{"compound": "2H-tungsten(IV) selenide", "system": "(0001) biaxial strain, ε = -3%", "method": "HSE03", "theoretical direct gap E_g,dir [eV]": 2.025, "measured": "unstrained WSe2 (2H, P63/mmc): smallest direct gap = 1.73 eV"}
{"compound": "AlPS2Te2", "space_group": "C2, no. 5", "system": "+3% biaxial strain parallel to (001), zero out-of-plane strain", "method": "PBE+D3(BJ)", "theoretical direct gap E_g,dir [eV]": 0.629}
{"compound": "GeSc2Sb2Te7", "space_group": "P3m1, no. 156", "method": "HSE06", "theoretical direct gap E_g,dir [eV]": 0.770}
{"compound": "CsInP2S6", "space_group": "Imm2", "method": "HSE06", "theoretical direct gap E_g,dir [eV]": 2.449}
{"compound": "SnGeS2", "space_group": "Pmn21", "method": "HSE06", "theoretical direct gap E_g,dir [eV]": 1.768}
{"compound": "boron nitride (BN)", "space_group": "Fmm2, no. 42", "system": "-1.2% strain applied along the [100] axis", "method": "GW (G0W0@PBE)", "theoretical direct gap E_g,dir [eV]": 6.283, "measured": "BN (hexagonal (h-BN), P63/mmc): smallest direct gap = 6.45 eV (film, doped, 300 K, photocurrent excitation spectroscopy)"}
{"compound": "In2SSe2", "space_group": "P-3m1, no. 164", "system": "(0001) biaxial strain, ε = -2%", "method": "HSE06", "theoretical direct gap E_g,dir [eV]": 1.235}
{"compound": "SnSi5Ge6", "space_group": "Cm", "system": "+2.4% uniaxial strain along [100]", "method": "HSE06@PBE", "theoretical direct gap E_g,dir [eV]": 0.894}
{"compound": "SnHfO4", "space_group": "Cmmm", "method": "PBE0@PBE", "theoretical direct gap E_g,dir [eV]": 4.895}
{"compound": "AlGa2N3", "space_group": "P3m1", "method": "GLLB-SC", "theoretical direct gap E_g,dir [eV]": 3.815, "measured": "AlGa2N3 (alloy, P63mc): band gap = 4.09 eV (film, photoluminescence peak)"}
{"compound": "BaPbTi2O6", "space_group": "Pmm2", "system": "on the lattice of BaPbZr2O6", "method": "HSE06", "theoretical direct gap E_g,dir [eV]": 3.227}
{"compound": "B2NP", "space_group": "R3m, no. 160", "system": "+2% biaxial strain parallel to (0001), zero out-of-plane strain", "method": "HSE03", "theoretical direct gap E_g,dir [eV]": 2.065}